Calculated properties

Task: estimate the PBE+D3(BJ) result for Mo2Se3Te (P3m1) ((0001) biaxial strain, ε = +1.2%).
Answer: a-axis length 3.371 angstrom, c-axis lattice parameter 12.90 angstrom, calculated density 7.278 g/cm³, average nearest-neighbour interatomic distance 2.570 angstrom, shortest bond length from Te to its first coordination sphere 2.708 angstrom and maximum first-shell Te–neighbour separation r_max 2.708 angstrom

Task: estimate the r2SCAN result for Ga5AlAs6 (Cm) (-1% biaxial strain in the (001) plane).
Answer: a-axis length 14.73 angstrom, cell length b 3.958 angstrom, c-axis lattice parameter 9.614 angstrom, calculated density 5.081 g/cm³, average nearest-neighbour interatomic distance 2.439 angstrom and shortest bond length from Ga to its first coordination sphere 2.436 angstrom

Q: What does PBEsol give for HfGe2Si3N8 (Pm) (+0.8% biaxial strain in the (100) plane)?
A: The a-axis length is 7.813 angstrom, the cell length b is 3.070 angstrom, the c-axis lattice parameter is 7.898 angstrom, the calculated density is 5.102 g/cm³, the average nearest-neighbour interatomic distance is 1.783 angstrom and the shortest bond length from Hf to its first coordination sphere is 1.957 angstrom.

Task: estimate the PBE result for PdPtSi4Ti2 (Pm).
Answer: a-axis length 5.522 angstrom, cell length b 3.746 angstrom, c-axis lattice parameter 6.078 angstrom, calculated density 6.731 g/cm³, average nearest-neighbour interatomic distance 2.482 angstrom and conventional unit-cell parameter β 90.79 °

Task: estimate the r2SCAN result for TaVO5 (Cmmm) (at 4.5 GPa).
Answer: a-axis length 7.249 angstrom, cell length b 8.960 angstrom, c-axis lattice parameter 7.145 angstrom, calculated density 4.464 g/cm³, average nearest-neighbour interatomic distance 1.809 angstrom and shortest bond length from O to its first coordination sphere 1.754 angstrom

Task: estimate the PBE+D3(BJ) result for AgH4GaO4 (P2/m) (at 1 GPa).
Answer: a-axis length 4.458 angstrom, cell length b 3.155 angstrom, c-axis lattice parameter 6.346 angstrom, calculated density 4.572 g/cm³, average nearest-neighbour interatomic distance 1.220 angstrom and shortest bond length from O to its first coordination sphere 0.972 angstrom

Q: What does PBEsol give for InGaP2 (P3m1)?
A: The a-axis length is 3.986 angstrom, the c-axis lattice parameter is 6.593 angstrom, the calculated density is 4.512 g/cm³, the average nearest-neighbour interatomic distance is 2.405 angstrom, the shortest bond length from P to its first coordination sphere is 2.356 angstrom and the maximum first-shell P–neighbour separation r_max is 2.544 angstrom.

Task: estimate the PBEsol result for beta-Ga2O3 ((001) biaxial strain, ε = +4.5%).
Answer: a-axis length 12.82 angstrom, cell length b 3.187 angstrom, c-axis lattice parameter 5.694 angstrom, calculated density 5.529 g/cm³, average nearest-neighbour interatomic distance 1.889 angstrom and shortest bond length from Ga to its first coordination sphere 1.845 angstrom
In experiments on Ga2O3 (C2/m), a = 4.982, c = 13.433 Å (298 K, on the paper's own axes). In experiments on unstrained Ga2O3 (beta, C2/m), the density is 5.88 g/cm³.

Q: What does PBEsol give for Si3CGe2 (P3m1) (-1.5% biaxial strain in the (0001) plane)?
A: The a-axis length is 3.588 angstrom, the c-axis lattice parameter is 9.176 angstrom, the calculated density is 3.921 g/cm³, the average nearest-neighbour interatomic distance is 2.140 angstrom, the shortest bond length from Ge to its first coordination sphere is 2.296 angstrom and the maximum first-shell Ge–neighbour separation r_max is 2.386 angstrom.

Q: What does r2SCAN give for ReSnS2Te2 (Imm2) (+0.5% biaxial strain in the (100) plane)?
A: The a-axis length is 6.907 angstrom, the cell length b is 8.531 angstrom, the c-axis lattice parameter is 11.49 angstrom, the calculated density is 6.123 g/cm³, the average nearest-neighbour interatomic distance is 2.536 angstrom and the shortest bond length from Te to its first coordination sphere is 2.756 angstrom.

Q: What does r2SCAN give for LaLuNbO8Ta (P2) ((010) biaxial strain, ε = -1%)?
A: The a-axis length is 5.127 angstrom, the cell length b is 5.641 angstrom, the c-axis lattice parameter is 5.318 angstrom, the calculated density is 7.772 g/cm³, the average nearest-neighbour interatomic distance is 1.978 angstrom and the shortest bond length from Nb to its first coordination sphere is 1.860 angstrom.

Task: estimate the PBE result for YMn4Al8 (I4/mmm).
Answer: a-axis length 8.833 angstrom and c-axis lattice parameter 5.031 angstrom
In the lab, it shows a = 8.86, c = 5.12 Å (tetragonal I4/mmm, powder XRD).

Task: estimate the PBEsol result for AsGa4In2P5 (Cm) (uniaxially strained by -3.6% along [100]).
Answer: a-axis length 19.87 angstrom, cell length b 4.005 angstrom, c-axis lattice parameter 6.567 angstrom, calculated density 4.691 g/cm³, average nearest-neighbour interatomic distance 2.376 angstrom and shortest bond length from Ga to its first coordination sphere 2.299 angstrom

Q: What does r2SCAN give for MoPt2Si3 (Pmc21) (+2% uniaxial strain along [100])?
A: The a-axis length is 3.562 angstrom, the cell length b is 9.140 angstrom, the c-axis lattice parameter is 5.474 angstrom, the calculated density is 10.63 g/cm³, the average nearest-neighbour interatomic distance is 2.441 angstrom and the shortest bond length from Si to its first coordination sphere is 2.388 angstrom.
In experiments on MoPt2Si3 (Pmc21), a = 3.484, b = 9.151, c = 5.482 Å (293 K, diffraction, on the paper's own axes).

Task: estimate the PBE result for Ba2O6TiZr (Amm2) (uniaxially strained by +1% along [100]).
Answer: a-axis length 8.249 angstrom, cell length b 5.916 angstrom, c-axis lattice parameter 5.959 angstrom, calculated density 5.822 g/cm³, average nearest-neighbour interatomic distance 2.147 angstrom and shortest bond length from Ti to its first coordination sphere 1.843 angstrom

Task: estimate the PBE+D3(BJ) result for GaO2Se2V (P-6m2).
Answer: a-axis length 2.786 angstrom, c-axis lattice parameter 13.36 angstrom, calculated density 5.746 g/cm³ and average nearest-neighbour interatomic distance 2.377 angstrom

Task: estimate the PBE+U result for CuMnO4Ti (Imma).
Answer: a-axis length 5.925 angstrom, cell length b 5.935 angstrom and c-axis lattice parameter 8.969 angstrom

Task: estimate the PBE result for InGa2N3 (Cm) (-2% biaxial strain in the (100) plane).
Answer: a-axis length 12.44 angstrom, cell length b 3.262 angstrom, c-axis lattice parameter 7.826 angstrom, calculated density 6.401 g/cm³, average nearest-neighbour interatomic distance 1.982 angstrom and shortest bond length from N to its first coordination sphere 1.928 angstrom

Task: estimate the PBE result for GaO6Sc3 (R-3).
Answer: a-axis length 5.307 angstrom, c-axis lattice parameter 14.79 angstrom, calculated density 4.151 g/cm³, average nearest-neighbour interatomic distance 2.052 angstrom, shortest bond length from Ga to its first coordination sphere 2.041 angstrom and maximum first-shell Ga–neighbour separation r_max 2.041 angstrom

Q: What does PBEsol give for AlGa3In2N6 (Cm) ((001) biaxial strain, ε = -3%)?
A: The a-axis length is 11.70 angstrom, the cell length b is 3.176 angstrom, the c-axis lattice parameter is 8.029 angstrom, the calculated density is 6.325 g/cm³, the average nearest-neighbour interatomic distance is 1.941 angstrom and the shortest bond length from Ga to its first coordination sphere is 1.921 angstrom.

Q: What does r2SCAN give for Cu5Ti3W2 (P3m1) (under an applied pressure of 10 GPa)?
A: The a-axis length is 2.673 angstrom, the calculated density is 10.19 g/cm³, the average nearest-neighbour interatomic distance is 2.586 angstrom and the ⟨d⟩ from the W site to its 12 NNs is 2.790 angstrom.

Task: estimate the PBE result for HfS4Ti (Cmmm) ((001) biaxial strain, ε = +4.5%).
Answer: a-axis length 8.825 angstrom, cell length b 8.903 angstrom, c-axis lattice parameter 3.469 angstrom, calculated density 4.321 g/cm³, average nearest-neighbour interatomic distance 2.452 angstrom and shortest bond length from Ti to its first coordination sphere 2.408 angstrom

Task: estimate the r2SCAN result for Pb2HfSnO6 (Pmm2) (-1% biaxial strain in the (010) plane).
Answer: a-axis length 4.075 angstrom, cell length b 5.834 angstrom, c-axis lattice parameter 5.810 angstrom, calculated density 9.709 g/cm³, average nearest-neighbour interatomic distance 2.103 angstrom and shortest bond length from Hf to its first coordination sphere 2.015 angstrom

Task: estimate the PBE result for a 2D slab of BiSe4Ta (uniaxial strain of +1% in the sheet plane, transverse to the shortest primitive vector).
Answer: a-axis length 3.627 angstrom, cell length b 6.939 angstrom, average nearest-neighbour interatomic distance 2.640 angstrom, vertical height h between the lowest and highest atoms 3.458 angstrom, shortest bond length from Ta to its first coordination sphere 2.507 angstrom and maximum first-shell Ta–neighbour separation r_max 2.676 angstrom

Q: What does PBEsol give for ScCu2InO4 (P-3m1) (+1% biaxial strain in the (0001) plane)?
A: The a-axis length is 3.285 angstrom, the c-axis lattice parameter is 11.34 angstrom, the calculated density is 5.495 g/cm³, the average nearest-neighbour interatomic distance is 1.896 angstrom, the shortest bond length from Sc to its first coordination sphere is 2.132 angstrom and the maximum first-shell Sc–neighbour separation r_max is 2.132 angstrom.

Q: What does PBE give for O6PbRu2Sr (I-42m) ((001) biaxial strain, ε = +0.5%)?
A: The a-axis length is 5.596 angstrom, the c-axis lattice parameter is 8.035 angstrom, the calculated density is 7.826 g/cm³, the average nearest-neighbour interatomic distance is 2.123 angstrom, the shortest bond length from Sr to its first coordination sphere is 2.576 angstrom and the maximum first-shell Sr–neighbour separation r_max is 2.798 angstrom.

Task: estimate the PBE result for CdNSbSi (P3m1).
Answer: a-axis length 3.913 angstrom, c-axis lattice parameter 6.565 angstrom, calculated density 5.271 g/cm³, average nearest-neighbour interatomic distance 2.093 angstrom, shortest bond length from Si to its first coordination sphere 1.711 angstrom and maximum first-shell Si–neighbour separation r_max 1.711 angstrom

Q: What does r2SCAN give for C3GeO8 (C2) (uniaxially strained by +3% along [100])?
A: The a-axis length is 6.098 angstrom, the cell length b is 5.866 angstrom, the c-axis lattice parameter is 6.036 angstrom, the calculated density is 3.640 g/cm³, the average nearest-neighbour interatomic distance is 1.403 angstrom and the shortest bond length from C to its first coordination sphere is 1.363 angstrom.

Task: estimate the PBEsol result for ClNi3PSb2 (C2).
Answer: a-axis length 10.94 angstrom, cell length b 7.738 angstrom, c-axis lattice parameter 7.689 angstrom, calculated density 6.973 g/cm³, average nearest-neighbour interatomic distance 2.301 angstrom and conventional unit-cell parameter β 134.6 °

Q: What does r²SCAN+D3(BJ) give for CuGaO2 (I4mm) (at 8 GPa)?
A: The a-axis length is 3.850 angstrom, the c-axis lattice parameter is 6.132 angstrom, the calculated density is 6.038 g/cm³, the average nearest-neighbour interatomic distance is 1.950 angstrom, the shortest bond length from Cu to its first coordination sphere is 1.941 angstrom and the maximum first-shell Cu–neighbour separation r_max is 1.941 angstrom.
Experimentally, CuGaO2 (R-3m) at ambient pressure has a density of 6.034 g/cm³ (X-ray).

Task: estimate the PBE result for KW3O9 (P6mm) (+1.6% uniaxial strain along [0001]).
Answer: a-axis length 7.456 angstrom, c-axis lattice parameter 3.909 angstrom, calculated density 6.482 g/cm³, average nearest-neighbour interatomic distance 2.038 angstrom, shortest bond length from W to its first coordination sphere 1.930 angstrom and maximum first-shell W–neighbour separation r_max 1.958 angstrom

Task: estimate the PBEsol result for YSc2InN4 (P4mm) (-1.5% biaxial strain in the (001) plane).
Answer: a-axis length 3.216 angstrom, c-axis lattice parameter 9.423 angstrom, calculated density 5.959 g/cm³, average nearest-neighbour interatomic distance 2.211 angstrom, shortest bond length from Y to its first coordination sphere 2.285 angstrom and maximum first-shell Y–neighbour separation r_max 2.476 angstrom